compound & symmetry & system & theory & remark & result & experiment \\
\hline
HfS$_{5}$SeSn$_{2}$ & P3m1 & neutral Hf antisite on the Sn site (next to 6 S), 36-atom cell, chemical potentials of the pure elements & optB88-vdW & doubtful: it includes the strain energy of another functional's geometry & formation energy -3.6 eV & - \\
(100)-oriented zirconium diselenide surface & P2$_{1}$/c & 19.2 Å thick & GGA-PBEsol & - & ionization energy 5.6 eV & ZrSe2 (P-3m1): ionisation energy = 6.12 eV (single crystal, (001) face, photoemission) \\
GeO$_{4}$Si & Cmmm & F substituting for O (next to 1 Ge and 2 Si), 1 out of 16 & SevenNet-l3i5 (machine-learned potential) & - & substitution energy 0.3 eV & - \\
alpha-quartz GeO2 & P3121 & (0001) surface, 17.1 Å film & HSE & - & ionization energy 9.7 eV & - \\
(001)-oriented tetragonal zinc difluoride surface & - & 4.7 Å thick & LDA & - & electron affinity 3.4 eV & - \\
MgScB4 & Pmmm & - & GGA-PBE & - & density of states within about 0.4 eV of the Fermi level 0.198 states/eV per atom & - \\
BiSbTe$_{3}$ & P2/m & - & PBE+D3 & - & electron effective mass 0.10 electron masses & - \\
As$_{3}$Fe$_{4}$S$_{4}$Sb & P1 & - & GGA-PBE & doubtful: it includes the strain energy of another functional's geometry & formation energy -0.4 eV per atom & - \\